Calculated properties

HInO2 (space group Pmn21, No. 31)
functional: r²SCAN+D4
calculated band gap: 2.60 eV
experiment: optical gap 3.7 eV (at an unstated temperature, by diffuse reflectance, on a powder)

ordered MoS1.5Se0.5 (space group Cm, No. 8)
functional: GFN1-xTB (tight binding)
remark: doubtful: it relaxed to a cell whose proportions differ from the given one's by over 8%
calculated band gap: 1.05 eV
experiment: MoS1.5Se0.5 (alloy, P63/mmc): optical gap 1.79 eV (1 layer, photoluminescence)

Cs2GeCl6 (space group Fm-3m, No. 225)
functional: LDA
calculated band gap: 2.00 eV

ordered Sc0.75In0.25N (space group Pm-3m, No. 221)
functional: LDA
calculated band gap: 0.25 eV

AlAgTe2 (space group I-42d, No. 122), +0.75% biaxial strain in the (001) plane
functional: PW91
calculated band gap: 0.99 eV
experiment: unstrained AlAgTe2 (I-42d): band gap 2.35 eV

AgBr (space group Cmcm, No. 63), on the lattice of InBr
functional: r2SCAN
calculated band gap: 1.26 eV
experiment: unstrained AgBr (Fm-3m): band gap 2.7 eV (indirect)

SnHfO4 (space group I41/a, No. 88)
functional: HSE06@PBE
calculated band gap: 4.85 eV

SnO2 (space group P42/nmc), on the lattice of ZrO2
functional: HSE06
calculated band gap: 2.43 eV
experiment: unstrained SnO2 (rutile, P42/mnm): band gap 3.8 eV (powder, UV-vis-NIR diffuse reflectance)